Simulation summary

KYTe2 (R-3m) by DFT (r2SCAN) => bulk modulus 30 GPa
ZrTi3N3 (Cm), (201) surface by DFT (PBEsol) => surface energy 2.02 J/m²
orthorhombic Ni₃Be₂Si₄ (Imm2, #44) by DFT (r2SCAN) => phonon-limited resistivity at 300 K along the best direction in r2SCAN 12.22 μΩ cm, ratio of the highest to the lowest resistivity by direction in r2SCAN 1.47, phonon-limited resistivity at 77 K by Ziman's formula in r2SCAN 1.72 μΩ cm, rise of the phonon-limited resistivity with temperature at 300 K in r2SCAN 0.400 % per K, Drude lifetime of the electrons at 300 K in r2SCAN 7.0 fs, plasma energy in r2SCAN 6.92 eV
orthorhombic ordered Ge₀.₅Si₀.₅O₂ (Cmmm, #65) by DFT (r2SCAN) => electronic permittivity by r2SCAN 3.61
Ge3SiO8 (P21/c) by r²SCANh => computed least direct gap 4.38 eV, density 5.87 g/cm³, energy above competing phases 48 meV/atom
cubic Ba₂HfTaO₆ (Fm-3m, #225) by r²SCAN+rVV10 => formation energy -3.46 eV per atom
WAs2Te2 (R3m) by HSE06 with spin-orbit coupling where it matters, averaged at 300 K, over all directions => mean hole mass in HSE06 0.86 mₑ
barite-type barium manganate by DFT (r2SCAN) => formation energy -2.21 eV per atom; vs measured: formation enthalpy = -1225.9 kJ/mol (single crystal, 298 K)
trigonal ordered Ta₁.₅Nb₀.₅MoCN₂ (P3m1, #156) by Meep, on r²SCAN => wire-grid extinction ratio at 365 nm 51.7 dB, wire-grid transmittance at 365 nm 58 %
rhombohedral K₄Dy₃BiS₈ (R-3m, #166), gap: own, wavelength: 193, period: 100, width: 30, height: 150 by r²SCAN with the gap of VASP's r²SCAN, with independent particles => film's refractive index n at 193 nm 2.18, film's extinction coefficient k at 193 nm 1.24
tetragonal Ta₂Zn₃Al₁₄Ge (I4/mmm, #139) by r²SCAN, for the best-conducting or the mean polarisation => energy of the lowest plasmon for the best-conducting or the mean polarisation 16.80 eV
WC-type tantalum nitride by DFT (r2SCAN) => volume 10.8 Å³ per atom; vs measured: volume = 10.78 Å³/atom (diffraction)
monoclinic Li₂Tl₁₂TiNb₆O₂₄ (C2/m, #12) by hybrid DFT (HSE06) => computed band gap 3.21 eV
bismutocolumbite (bismuth niobate) by hybrid DFT (HSE06) => computed band gap 4.43 eV; vs measured: optical gap = 3.08 eV (at an unstated temperature, by diffuse reflectance, on a polycrystal)
cubic Sc₈Co₇Rh (Pm-3m, #221) by DFT (r2SCAN) => magnetic moment 0.02 μB per atom
Cs4Pb3Sn (P-43n) by r²SCANh => formation energy -0.42 eV per atom
CuScTiBSe2 (P3m1) by DFT (r2SCAN) => density 5.24 g/cm³, energy above competing phases 566 meV/atom, cohesive energy 4.72 eV/atom, states at Fermi level 0.41 per eV per atom
MgNiO2 (R-3m), temperature: 300 by r²SCAN+U => share of the heat-carrying phonons' scattering that is by four-phonon collisions at 300 K by the Boltzmann equation in r2SCAN+U 6.0 %, free path beyond which half of the heat is carried at 300 K by the Boltzmann equation in r2SCAN+U 48.0 nm
RbBa4Zr4N8F (I4/mmm) by DFT (r2SCAN) => density 5.49 g/cm³, energy above competing phases 21 meV/atom, cohesive energy 5.60 eV/atom
LiMgB3C3 (P6322), temperature: 300 by Boltzmann equation in r²SCAN => mean lattice thermal conductivity in r2SCAN at 300 K 33.2 W/(m K), lattice thermal conductivity in its worst direction at 300 K by the Boltzmann equation in r2SCAN 11.29 W/(m K), ratio of the best direction's lattice thermal conductivity to the worst's at 300 K by the Boltzmann equation in r2SCAN 3.91, mean width of the phonons, as a share of their frequency, at 300 K by the Boltzmann equation in r2SCAN 0.82 %, share of the lattice thermal conductivity that is tunnelling between modes at 300 K by the Boltzmann equation in r2SCAN 5.72 %
Ag2InAlTe4 (Pc) by DFT (r2SCAN) => density 5.56 g/cm³, energy above competing phases 4 meV/atom, cohesive energy 3.00 eV/atom
rhombohedral ordered Ba₀.₂₅Sr₀.₇₅MnO₃ (R-3m, #166) by r²SCAN+U => magnetic moment 0.00 μB per atom
orthorhombic Sc₃NbB₆ (Amm2, #38) by DFT (r2SCAN) => bulk modulus 192 GPa
trigonal NaBaAsTe₃ (P-3, #147) by r²SCAN+D3 => magnetic moment 0.00 μB per atom
orthorhombic potassium cuprate(III) (KCuO₂) (Pmmm, #47) by r²SCAN+U, harmonic => lowest optical phonon at Γ (negative if imaginary) by r2SCAN+U 115 cm⁻¹, highest phonon at Γ without the LO shift by r2SCAN+U 662 cm⁻¹, lowest phonon among the waves that double the cell (negative if imaginary) by r2SCAN+U 53 cm⁻¹, most imaginary phonon (negative, or 0 if there is none) by r2SCAN+U 0 cm⁻¹, top of the phonon spectrum by r2SCAN+U 701 cm⁻¹, mean phonon frequency by r2SCAN+U 320 cm⁻¹
Li2BeSiS4 (P-42c) by DFT (r2SCAN) => computed least direct gap 3.61 eV
hexagonal NaTaSe₂ (P6₃/mmc, #194) by r²SCAN+rVV10 => shear modulus 49 GPa, Young's modulus 121 GPa
hexagonal hafnium dibromide (HfBr₂) (P6₃/mmc, #194) by HSE06+D3 => volume 23.0 Å³ per atom
monoclinic bismuth titanate by DFT (r2SCAN) => magnetic moment 0.00 μB per atom
cubic Hf₃P₄ (I-43d, #220) by DFT (r2SCAN) => computed band gap 0.00 eV
pyrochlore Lu2Ti2O7 (Fd-3m) by hybrid DFT (HSE06) => computed least direct gap 4.36 eV
trigonal YAl₂C₂ (P-3m1, #164) by r²SCAN, from the optical spectrum => plasma energy of the free electrons 4.85 eV